DFT results

Formula & Space group & System & Functional & Result & experimental value \\
\hline
indium aluminum phosphide In2AlP3 & I-4m2, tetragonal & - & PBE & lattice parameter a 4.099 angstrom; length of lattice vector c 17.41 angstrom; density ρ 3.967 g cm⁻³; average nearest-neighbour interatomic distance 2.487 angstrom & - \\
Ge3SeTe2 & P-3m1, trigonal & - & r2SCAN & lattice parameter a 4.142 angstrom; length of lattice vector c 10.11 angstrom; density ρ 6.100 g cm⁻³; average nearest-neighbour interatomic distance 2.907 angstrom & - \\
ordered Ga0.2Al0.8P & Imm2, orthorhombic & - & PBEsol & lattice parameter a 3.867 angstrom; b 19.32 angstrom; length of lattice vector c 5.461 angstrom; density ρ 2.707 g cm⁻³; average nearest-neighbour interatomic distance 2.365 angstrom; minimum first-shell distance around Ga 2.361 angstrom & - \\
gold indium chloride AuInCl4 & C2/m, monoclinic & - & PBE+D3(BJ) & lattice parameter a 11.69 angstrom; b 3.799 angstrom; length of lattice vector c 7.031 angstrom; density ρ 4.887 g cm⁻³; average nearest-neighbour interatomic distance 2.564 angstrom; conventional unit cell angle β 99.23 degrees & - \\
AlPO4 & P21 & +3% biaxial strain in the (010) plane & PBE & lattice parameter a 5.239 angstrom; b 8.490 angstrom; length of lattice vector c 5.317 angstrom; density ρ 1.967 g cm⁻³; average nearest-neighbour interatomic distance 1.572 angstrom; minimum first-shell distance around Al 1.744 angstrom & unstrained AlPO4 (berlinite, P3121): density = 2.62 g/cm³ (298 K) \\
CdCu3O4 & Pm & +2.4% biaxial strain in the (001) plane & PBEsol & lattice parameter a 5.304 angstrom; b 3.385 angstrom; length of lattice vector c 5.366 angstrom; density ρ 6.387 g cm⁻³; average nearest-neighbour interatomic distance 1.950 angstrom; minimum first-shell distance around O 1.876 angstrom & - \\
ordered Mg0.5Zn0.5O & P-6m2, hexagonal & - & PBE & lattice parameter a 3.507 angstrom; length of lattice vector c 4.349 angstrom; density ρ 4.363 g cm⁻³; average nearest-neighbour interatomic distance 2.025 angstrom & - \\
zirconium chloride ZrCl4 & P2/c, monoclinic & 6 GPa & r2SCAN+D3(BJ) & lattice parameter a 5.863 angstrom; b 6.782 angstrom; length of lattice vector c 5.914 angstrom; density ρ 3.483 g cm⁻³; average nearest-neighbour interatomic distance 2.367 angstrom & ZrCl4 (monoclinic, P2/c) at ambient pressure: density = 2.803 g/cm³ (288 K) \\
Cd3ZnO4 & P-1 & Cm order & PBE & lattice parameter a 3.288 angstrom; b 5.714 angstrom; length of lattice vector c 5.728 angstrom; density ρ 7.637 g cm⁻³; average nearest-neighbour interatomic distance 2.269 angstrom & - \\
gadolinium neodymium nickel phosphide GdNdNi12P7 & P-6, hexagonal & - & PBE+U & lattice parameter a 9.063 angstrom; length of lattice vector c 3.726 angstrom & - \\
Pb4Zn2SeTe5 & Pm & -1% uniaxial strain along [100] & PBE & lattice parameter a 7.702 angstrom; b 4.464 angstrom; length of lattice vector c 12.38 angstrom; density ρ 6.740 g cm⁻³; average nearest-neighbour interatomic distance 2.846 angstrom; minimum first-shell distance around Se 2.935 angstrom & - \\
B2 ScRu & Pm-3m, cubic & - & PBEsol & lattice parameter a 3.169 angstrom; density ρ 7.616 g cm⁻³; average nearest-neighbour interatomic distance 2.745 angstrom; minimum first-shell distance around Ru 2.745 angstrom; distance from ruthenium to the furthest atom in its first coordination sphere 2.745 angstrom & a = 3.203 Å (CsCl type), density = 7.4 g/cm³ (B2) \\
zinc blende InSb & - & ε_[111] = +1%, uniaxial & r2SCAN & lattice parameter a 6.569 angstrom; density ρ 5.544 g cm⁻³; average nearest-neighbour interatomic distance 2.842 angstrom; minimum first-shell distance around In 2.842 angstrom; distance from indium to the furthest atom in its first coordination sphere 2.852 angstrom; average Poisson strain -0.196 % & unstrained InSb (F-43m): density = 5.775 g/cm³ (298 K); unstrained InSb (zincblende, F-43m): a = 6.479 Å \\
RbYAl8 & C2/m & +1.5% biaxial strain in the (010) plane & LDA & lattice parameter a 12.16 angstrom; b 4.294 angstrom; length of lattice vector c 8.678 angstrom; density ρ 3.071 g cm⁻³; average nearest-neighbour interatomic distance 2.732 angstrom; minimum first-shell distance around Rb 3.389 angstrom & - \\
sodium iron oxide Na4FeO3 & Cc, monoclinic & non-spin-polarized & r2SCAN & lattice parameter a 10.63 angstrom; b 5.745 angstrom; length of lattice vector c 8.501 angstrom; density ρ 2.840 g cm⁻³; average nearest-neighbour interatomic distance 2.035 angstrom & Na4FeO3 (Cc): a = 10.967, b = 5.82, c = 8.224 Å (diffraction, on the paper's own axes), density = 2.75 g/cm³ (single crystal) \\
tungsten iridium oxide WIr3O8 & R-3, rhombohedral & (0001)-plane biaxial strain: -1.2% & PBEsol & lattice parameter a 6.850 angstrom; length of lattice vector c 8.591 angstrom; density ρ 12.68 g cm⁻³; average nearest-neighbour interatomic distance 1.968 angstrom; minimum first-shell distance around W 1.960 angstrom; distance from tungsten to the furthest atom in its first coordination sphere 1.960 angstrom & - \\
WMoGeSi3 & P4mm & -2% biaxial strain in the (001) plane & r2SCAN & lattice parameter a 3.173 angstrom; length of lattice vector c 7.974 angstrom; density ρ 9.034 g cm⁻³; average nearest-neighbour interatomic distance 2.591 angstrom; minimum first-shell distance around Si 2.579 angstrom; distance from silicon to the furthest atom in its first coordination sphere 2.792 angstrom & - \\
TaMo3S5Te3 & Pm, monoclinic & - & r2SCAN+D3(BJ) & lattice parameter a 5.786 angstrom; b 3.244 angstrom; length of lattice vector c 13.36 angstrom; density ρ 6.701 g cm⁻³; average nearest-neighbour interatomic distance 2.496 angstrom; conventional unit cell angle β 90.35 degrees & - \\
rutile TiO2 & P42/mnm & -2% uniaxial strain along [001] & PBE & lattice parameter a 4.678 angstrom; length of lattice vector c 2.908 angstrom; density ρ 4.167 g cm⁻³; average nearest-neighbour interatomic distance 1.945 angstrom; minimum first-shell distance around Ti 1.945 angstrom; distance from titanium to the furthest atom in its first coordination sphere 2.016 angstrom & unstrained TiO2 (rutile, P42/mnm): a = 4.594 Å, density = 4.2 g/cm³ \\
Ca2FeMoSb4 & P-4m2 & at 6 GPa & PBE & lattice parameter a 4.159 angstrom; length of lattice vector c 10.36 angstrom; density ρ 6.664 g cm⁻³; average nearest-neighbour interatomic distance 2.857 angstrom; average distance from the Sb site to the atoms in its nearest-neighbour shell 2.943 angstrom & - \\
AlScTa2O8 & P2 & +2% uniaxial strain along [001] & PBEsol & lattice parameter a 4.614 angstrom; b 5.571 angstrom; length of lattice vector c 5.098 angstrom; density ρ 7.119 g cm⁻³; average nearest-neighbour interatomic distance 1.936 angstrom; minimum first-shell distance around Sc 2.046 angstrom & - \\
Ti3Nb2CN4 & R3m & +2% uniaxial strain along [0001] & PBEsol & lattice parameter a 3.000 angstrom; length of lattice vector c 38.45 angstrom; density ρ 6.607 g cm⁻³; average nearest-neighbour interatomic distance 2.142 angstrom; minimum first-shell distance around N 2.097 angstrom; distance from nitrogen to the furthest atom in its first coordination sphere 2.205 angstrom & - \\
Al2GaPAs2 & Immm & at 2 GPa & PBEsol & lattice parameter a 3.575 angstrom; b 5.149 angstrom; length of lattice vector c 11.23 angstrom; density ρ 4.890 g cm⁻³; average nearest-neighbour interatomic distance 2.532 angstrom; average distance from the Al site to its 6 nearest neighbors 2.567 angstrom & - \\
Ag2HgSiO4 & Pc, monoclinic & - & PBEsol & lattice parameter a 5.395 angstrom; b 6.181 angstrom; length of lattice vector c 8.546 angstrom; density ρ 7.533 g cm⁻³; average nearest-neighbour interatomic distance 1.882 angstrom; conventional unit cell angle β 128.1 degrees & - \\
intermetallic Pt3Cu2Hg3 & P4mm, tetragonal & (001)-plane biaxial strain: +1% & PBEsol & lattice parameter a 4.099 angstrom; length of lattice vector c 7.758 angstrom; density ρ 16.74 g cm⁻³; average nearest-neighbour interatomic distance 2.716 angstrom; minimum first-shell distance around Hg 2.798 angstrom; distance from mercury to the furthest atom in its first coordination sphere 3.118 angstrom & - \\
molybdenum platinum silicide MoPt2Si3 & Pmc2_1, orthorhombic & - & r2SCAN & lattice parameter a 3.492 angstrom; b 9.206 angstrom; length of lattice vector c 5.500 angstrom; density ρ 10.71 g cm⁻³; average nearest-neighbour interatomic distance 2.436 angstrom; minimum first-shell distance around Si 2.387 angstrom & a = 3.484, b = 9.151, c = 5.482 Å (293 K, diffraction, on the paper's own axes) \\
ordered Mg0.5Hg0.5O & P3m1, trigonal & - & PBEsol & lattice parameter a 3.370 angstrom; length of lattice vector c 5.843 angstrom; density ρ 7.421 g cm⁻³; average nearest-neighbour interatomic distance 2.027 angstrom & - \\
RuCoNiSi6 & I4mm & at 4.5 GPa & PBEsol & lattice parameter a 3.754 angstrom; length of lattice vector c 16.75 angstrom; density ρ 5.445 g cm⁻³; average nearest-neighbour interatomic distance 2.308 angstrom; minimum first-shell distance around Co 2.275 angstrom; distance from cobalt to the furthest atom in its first coordination sphere 2.302 angstrom & - \\
strontium tantalum hafnium oxide Sr2TaHfO6 & P4/mmm, tetragonal & 5 GPa & r2SCAN & lattice parameter a 5.710 angstrom; length of lattice vector c 4.036 angstrom; density ρ 7.957 g cm⁻³; average nearest-neighbour interatomic distance 2.173 angstrom; average distance from the Hf site to its 6 nearest neighbors 2.035 angstrom & - \\
Pd3Ni5 & Pm & +1.2% biaxial strain in the (001) plane & PBEsol & lattice parameter a 4.535 angstrom; b 2.646 angstrom; length of lattice vector c 8.241 angstrom; density ρ 10.29 g cm⁻³; average nearest-neighbour interatomic distance 2.477 angstrom; minimum first-shell distance around Pd 2.530 angstrom & - \\
yttrium scandium indium nitride YSc4InN6 & Cm, monoclinic & (100)-plane biaxial strain: +2% & r2SCAN & lattice parameter a 14.01 angstrom; b 3.327 angstrom; length of lattice vector c 6.643 angstrom; density ρ 5.157 g cm⁻³; average nearest-neighbour interatomic distance 2.239 angstrom; minimum first-shell distance around N 2.175 angstrom & - \\
ordered GaP0.5As0.5 & P3m1, trigonal & (0001)-plane biaxial strain: +3% & r2SCAN & lattice parameter a 4.048 angstrom; length of lattice vector c 19.02 angstrom; density ρ 4.528 g cm⁻³; average nearest-neighbour interatomic distance 2.407 angstrom; minimum first-shell distance around Ga 2.363 angstrom; distance from gallium to the furthest atom in its first coordination sphere 2.472 angstrom & - \\